First-principles data

otavite (CdCO3) (space group R-3c) / CHGNet 0.3.0 (machine-learned potential) / V/N: 12.1 Å³/atom; vs observed: volume 11.39 Å³/atom (diffraction)
pyrochlore cadmium pyroantimonate / HSE06@PBE / theoretical E$_{gap}$: 1.85 eV
InGa$_2$BN$_4$ (space group P3m1, no. 156) / PBEsol / mass density: 6.084 g/cm3 / average distance from each atom to its closest neighbor: 1.817 angstrom / lattice parameter a: 3.124 angstrom / unit-cell edge length c: 10.37 angstrom / B-site bond length averaged over the 4 nearest neighbours: 1.780 angstrom
MnCl$_2$ (manganous chloride) (space group C2/m, no. 12) / LDA+U / max. atomic spin moment m$_s$: 4.615 μ_B
ZnSnO$_3$ (zinc tin trioxide) (space group R3c, no. 161), -0.75% uniaxial strain parallel to [0001] / PBE / electron effective mass m*: 0.17 m₀
TaVSe5 (space group Pm), +1% biaxial strain in the (001) plane / PET-OMat-S+D3(BJ) (machine-learned potential) / elastic strain energy: 0.519 meV/atom / mean in-plane stress (negative in compression): 0.318 GPa
pyrochlore Y2Hf2O7 (space group Fd-3m), at 4 GPa / SevenNet-0 (machine-learned potential) / V/N: 13.0 Å³/atom
Ti$_4$WC$_5$ (space group R$\bar{3}$m, no. 166), biaxially strained by +1.6% in the (0001) plane / MACE-MPA-0 (machine-learned potential) / elastic strain energy: 9.114 meV/atom / mean in-plane stress (negative in compression): 8.688 GPa
TiWMo₂Si₈ (space group No. 119) / SCAN (remark: doubtful: the average over energy may be far from the value at the Fermi level itself, and can even change the other way) / electronic density of states near the Fermi level (within about 0.4 eV): 0.294 states/eV per atom
SnSi5 (space group P3m1), -2.4% biaxial strain in the (0001) plane / HSE06 / theoretical E$_{gap}$: 0.42 eV
MnFe$_2$Pd$_4$Pt$_5$ (space group Pmm2, no. 25) / CHGNet 0.3.0 (machine-learned potential) / V/N: 14.9 Å³/atom
BiSbSe3, sheet / HSEsol / theoretical E$_{gap}$: 1.06 eV
ZrNbSi$_2$ (space group Pmmm, no. 47) / optB88-vdW / theoretical E$_{gap}$: 0.00 eV
HfZrCN (space group Pmn2$_1$, no. 31) / MACE-MPA-0 (machine-learned potential) / V/N: 12.3 Å³/atom
MoVSSe3 (space group P3m1), -1% biaxial strain in the (0001) plane / PBE+D3(BJ) / lattice parameter a: 3.216 angstrom / unit-cell edge length c: 12.39 angstrom / mass density: 6.223 g/cm3 / average distance from each atom to its closest neighbor: 2.450 angstrom / minimum first-shell distance around V: 2.333 angstrom / largest V–ligand distance in the first coordination shell: 2.488 angstrom
BiAl₃O₆ (space group No. 146) / r2SCAN / electron effective mass m*: 0.63 m₀